DFT results

| crystal | space group | system | expt. | functional | remark | result |
|---|---|---|---|---|---|---|
| (11-20)-oriented Rb₂YScS₄ surface | P-3m1 | 9.8 Å thin film | - | HISS | - | theoretical E_gap 3.41 eV |
| Ga₂AlAs₃ | I-4m2 | - | - | PET-OMAD-S (machine-learned potential) | - | mean atomic volume 22.8 A^3/atom |
| ZrV2Te6 | C2/m | sheet, 2 layers | - | rVV10 | - | vacuum work function 5.05 eV |
| Cu₂SnCl₆ | R3 | 2D slab, 4-layer slab | - | SevenNet-l3i5+D3(BJ) (machine-learned potential) | - | cleavage energy Ecl 0.24 J/m² |
| G-phase MnAl₁₂ | - | cobalt on the aluminum site, 4.17% Co doping | - | hybrid DFT (HSE06) | - | density of electronic states g(E) within roughly 0.4 eV on either side of the Fermi level 0.348 states/eV per atom |
| (100)-oriented ScRuPtSn surface | I-4m2 | 10.7 Å thin film | - | hybrid DFT (HSE06) | - | vacuum work function 3.96 eV |
| RbKAuP | P2₁/m | lead on the gold site, substitution level 1/8 | - | DFT-PBEsol | doubtful | theoretical largest gap near EF 0.202 eV |
| Sc5Ir4Ga | P4/mmm | neutral Sc-on-Ir antisite (site 1 of 2), 40-atom cell | - | HISS | doubtful: the moment doesn't fit the electron count, so bands are partly filled on this k-mesh | theoretical highest occupied to lowest unoccupied eigenvalue gap 0.000 eV; net spin magnetic moment per cell 1.5 Bohr magnetons; maximum site-projected spin moment 0.647 Bohr magnetons |
| BaAs₂Te₂Se₆ | P-1 | - | - | DFT-PBEsol | - | hole effective mass mh* harmonically averaged over directions 0.377 m_e; polycrystalline shear modulus in the Voigt-Reuss-Hill approximation 8.36 GPa; modulus of elasticity (Hill average) 22.18 GPa; ν_VRH 0.327; longitudinal acoustic velocity (polycrystalline average) 2.492 km s⁻¹ |
| A15 Ta₃Au | - | beryllium on the gold site, substitution level 1/8 | - | DFT (r2SCAN) | - | density of electronic states g(E) within roughly 0.4 eV on either side of the Fermi level 0.944 states/eV per atom |
| (10-10)-oriented Li₂BaMg₂Si₂ surface | R-3m | 3.9 Å thin film | - | hybrid DFT (HSE06) | - | vacuum work function 2.43 eV |
| (110)-oriented CsZnBr₃ surface | C2/m | 7.7 Å thin film | - | TPSS | - | ionization energy 6.50 eV |
| ScIr₂In | P4/mmm | neutral vacant scandium site, 32-atom simulation cell, with respect to the elemental phases | - | hybrid DFT (HSE06) | doubtful: it includes the strain energy of another functional's geometry | defect formation enthalpy ΔHf 5.41 eV |
| (110)-oriented Ti₂Ag₅ surface | I4/mmm | 4.1 Å thin film | - | EAM (force field) | - | E_surf 1.13 J/m² |
| SrWO₄ | C2/c | silicon on the tungsten site, substitution level 1/4 | - | PBE0-1/3 | doubtful | theoretical largest gap near EF 3.892 eV |
| (11-20)-oriented CsRbZn₂P₂ surface | P-3m1 | 6.1 Å thin film | - | DFT-PBEsol | - | ionization energy 3.51 eV |
| Sc₄Ga₂O | - | (100)-oriented slab, ca. 8 Å thick, in the ordered crystal's own setting, outermost Sc sites occupied by Al | - | HISS | - | theoretical E_gap 0.00 eV |
| Sn₃AsTe₂ | - | (110)-oriented slab, film thickness ~12 Å, plane indexed on the ordered lattice | - | DFT (r2SCAN) | doubtful | density of electronic states g(E) within roughly 0.2 eV on either side of the Fermi level 0.407 states/eV per atom |
| CdSnSCl₂ | Cmcm | - | - | G0W0+BSE | - | refractive index n at 589 nm with electron-hole interaction 2.445 |
| In₂Sn₇ | P-31m | - | - | HSEsol | - | density of electronic states g(E) within roughly 0.2 eV on either side of the Fermi level 0.408 states/eV per atom |
| PbRuTeO6 | P312 | neutral Li interstitial, 27-atom cell | - | PBE0 | - | net spin magnetic moment per cell 5 Bohr magnetons; maximum site-projected spin moment 1.360 Bohr magnetons |
| SiSb₄Te₇ | P-3m1 | indium on the silicon site, substitution level 1/4 | - | DFT (r2SCAN) | doubtful: it includes the strain energy of another functional's geometry | substitution energy -1.11 eV |
| MnCoB₂ | Pmc2₁ | - | Co0.5Mn0.5B (alloy, Pnma): saturation moment per atom 0.4245 μB (VSM) | DFT (r2SCAN) | - | magnetic moment 0.58 μB per atom |
| In₂F₃ | C2/m | - | - | DFT-PBEsol | - | ΔHf -1.99 eV per atom |
| (100)-oriented LaBiTe surface | Pnma | 4.0 Å thin film | - | HSE12s | - | vacuum work function 3.86 eV |
| TaPt₃S₄Se₄ | P3m1 | tellurium on the sulfur site (site 4 of 4), substitution level 1/12 | - | DFT (r2SCAN) | doubtful: it includes the strain energy of another functional's geometry | substitution energy 1.06 eV |
| RuCo₈S₈ | I4/mmm | - | - | DFT (r2SCAN) | - | density of electronic states g(E) within roughly 0.4 eV on either side of the Fermi level 0.530 states/eV per atom |
| alpha-Ta₂C | P-3m1 | nickel on the tantalum site, substitution level 1/18 | - | DFT (r2SCAN) | - | density of electronic states g(E) within roughly 0.4 eV on either side of the Fermi level 0.316 states/eV per atom |
| Pb₈Sn₂S₅Se₅ | P-1 | indium on the tin site, substitution level 1/4 | - | hybrid DFT (HSE06) | doubtful: it includes the strain energy of another functional's geometry | substitution energy 0.26 eV |
| CdHgOSe | Pca2₁ | copper on the mercury site, substitution level 1/8 | - | DFT-PBEsol | - | length of lattice vector a 6.642 angstrom; b 7.842 angstrom; lattice parameter c 6.361 angstrom; d_avg (doped site to nearest atom) 1.931 angstrom; change in cell volume per atom -2.063 % |
| InGa3Te3Se | P3m1 | Ge substituting for Ga (site 1 of 3), 1 in 12 | - | SevenNet-0+D3(BJ) (machine-learned potential) | - | substitution energy 0.51 eV |
| BaYPt2 | P4/mmm | (110) surface, 7.5 Å film | - | PBEsol+SOC | doubtful | density of electronic states g(E) within roughly 0.2 eV on either side of the Fermi level 0.558 states/eV per atom |